Calculated properties

KTaO3 (space group Pm-3m) by DD-r²SCANH with spin-orbit coupling -> computed energy gap 4.12 eV [observed: band gap 3.5 eV (powder, diffuse reflectance)]
cubic K₃SbS₄ (space group #217) by DD-RSH-CAM with spin-orbit coupling -> computed energy gap 4.56 eV
cubic Ir₂ZnS₄ (space group #227) by DFT-HSE06 -> computed energy gap 2.13 eV
monoclinic Sn₃ZnCuP₅ (space group #5) by DFT-HSE06 -> computed energy gap 0.89 eV
cubic WZnBa₂O₆ (space group #225) by DFT-HSE06 -> computed energy gap 4.59 eV
Cs2AgGaF6 (space group R-3m) by DFT-HSE06 -> computed energy gap 4.96 eV
orthorhombic Ba₅O₄Te (space group #71) by DFT-r2SCAN -> computed energy gap 1.91 eV
monoclinic GaFeTl₂S₄ (space group #5) by DFT-HSE06 -> computed energy gap 1.60 eV
tetragonal PbCsClF₂ (space group #99) by DFT-PBEsol -> computed energy gap 3.13 eV
Na2TaSbO6 (space group P21/c) by DFT-HSE06 -> computed energy gap 3.77 eV
Os3Ge7 (space group Im-3m) by DFT-r2SCAN -> computed energy gap 0.00 eV
orthorhombic GaLu₃O₆ (space group #36) by DD-r²SCANH with spin-orbit coupling -> computed energy gap 6.25 eV
hexagonal RhCuO₂ (space group #194) by DD-r²SCANH with spin-orbit coupling -> computed energy gap 1.87 eV [observed: RhCuO2 (3-layer polytype, R-3m): band gap 1.9 eV (powder, absorption edge in diffuse reflectance)]
hexagonal LiNaO (space group #194) by DFT-HSE06 -> computed energy gap 4.83 eV
monoclinic TlGeBrF₂ (space group #11) by an optimally tuned hybrid with spin-orbit coupling -> computed energy gap 4.72 eV
Ca3PtN4 (space group Immm) by r²SCAN+rVV10 -> computed energy gap 0.00 eV
gamma-AgI by an optimally tuned hybrid with spin-orbit coupling -> computed energy gap 3.07 eV [observed: band gap 2.8 eV (zincblende)]
orthorhombic LiAs (space group #19) by G0W0 with spin-orbit coupling -> computed energy gap 1.46 eV
monoclinic ErCCl (space group #12) by DFT-r2SCAN (remark: 4f levels left out) -> computed energy gap 0.00 eV
Li7BiO6 (space group R3m) by DD-r²SCANH with spin-orbit coupling -> computed energy gap 4.62 eV
hexagonal MoKO₃F (space group #187) by DFT-HSE06 -> computed energy gap 5.41 eV
tetragonal NbYGeH (space group #139) by DFT-PBEsol -> computed energy gap 0.00 eV
w-BN (space group P63mc) by DFT-HSE06 -> computed energy gap 6.53 eV [observed: BN (hexagonal, P63/mmc): band gap 6.4 eV (approximate)]
hexagonal CaO (space group #194) by r²SCAN+rVV10 -> computed energy gap 4.20 eV [observed: CaO (Fm-3m): band gap 6.9 eV (direct, optical)]